hexagonal InGaS$_2$ (P-6m2)
functional: PBE+D3(BJ)
theoretical band gap E$_g$: 1.03 eV

cubic SrTiO$_3$ (Pm-3m), +0.8% biaxial strain in the (001) plane
functional: PBE
lowest q = 0 optical phonon frequency ν$_{opt}$ (minus sign if imaginary): -176.5 cm^-1
one-third of the trace of the high-frequency dielectric tensor: 6.380
experiment: unstrained SrTiO3 (cubic perovskite, Pm-3m): electronic permittivity 5.1 (single crystal, ellipsometry)

orthorhombic InAlN$_2$ (Pmn2$_1$), -1.5% biaxial strain in the (001) plane
functional: PBE
electron effective mass m*: 0.18 m0

tetragonal KLaSn$_2$O$_6$ (P4/mmm), +3% uniaxial strain along [001], other dimensions held
functional: PBEsol
remark: doubtful
harmonic average of the effective mass of holes over crystal directions: 1.857 m0

Ti2Ta2NbIr5 (P4/mmm)
functional: SevenNet-0 (machine-learned potential)
remark: without LO-TO splitting
maximum zone-center phonon frequency (no LO-TO splitting): 170 cm^-1

hexagonal AlBNAs (P-6m2), at 0.5 GPa
functional: r²SCAN+D3(BJ)
cell volume per atom: 16.8 Å^3/atom

orthorhombic BaPbZr$_2$O$_6$ (Pmm2), +2% biaxial strain in the (001) plane
functional: r²SCAN
longest Ba–X distance (X = first-shell neighbor): 3.127 Å
out-of-plane strain normal to (001): -1.346 %

monoclinic ScAlO$_3$ (Cc)
functional: PBE
cell volume per atom: 14.8 Å^3/atom
experiment: ScAlO3 (Pnma): volume 9.30 Å³/atom (283 K, diffraction)

Mo$_3$S$_4$Te$_2$, 2D sheet, -0.8% uniaxial strain along a shortest lattice vector
functional: PBEsol
remark: doubtful
electron affinity χ: 3.44 eV

triclinic Na$_4$SnO$_4$ (P-1), -4.5% uniaxial strain along [001], other dimensions held
functional: PBEsol
ΔE vs. the undeformed cell: 7.658 meV atom⁻¹
uniaxial stress (tension positive): -3.701 GPa

cubic K$_2$RbBiCl$_6$ (Fm-3m)
functional: r²SCAN
cell parameter a: 11.49 Å
mass density: 2.562 g/cm³
nearest-neighbor distance averaged over all atoms: 3.004 Å

monoclinic W$_3$MoS$_3$Se$_5$ (Cm), +1.6% biaxial strain in the (100) plane
functional: GFN1-xTB (tight binding)
ΔE vs. the undeformed cell: 5.741 meV atom⁻¹
⟨σ$_∥$⟩ (tension positive): 3.054 GPa

MgSc2S4 (Fd-3m), -1.5% biaxial strain in the (001) plane
functional: PET-OMat-S (machine-learned potential)
cell volume per atom: 21.6 Å^3/atom
experiment: unstrained MgSc2S4 (Fd-3m): volume 21.43 Å³/atom (diffraction)

SbGaN2 (P-4m2)
functional: RPBE
theoretical band gap E$_g$: 0.00 eV

hexagonal TiO$_2$ (P6$_2$22)
functional: PBE
lowest q = 0 optical phonon frequency ν$_{opt}$ (minus sign if imaginary): 23.99 cm^-1
one-third of the trace of the high-frequency dielectric tensor: 3.643
experiment: TiO2 (rutile, P42/mnm): electronic permittivity 7 (single crystal, direction not clearly stated)

SnSi5C4Ge2 (Cm), +2.25% biaxial strain in the (010) plane
functional: PBEsol
electronic DOS in a window of about ±0.4 eV centered on the Fermi energy: 0.157 states/eV per atom
ΔE vs. the undeformed cell: 12.47 meV atom⁻¹
⟨σ$_∥$⟩ (tension positive): 6.397 GPa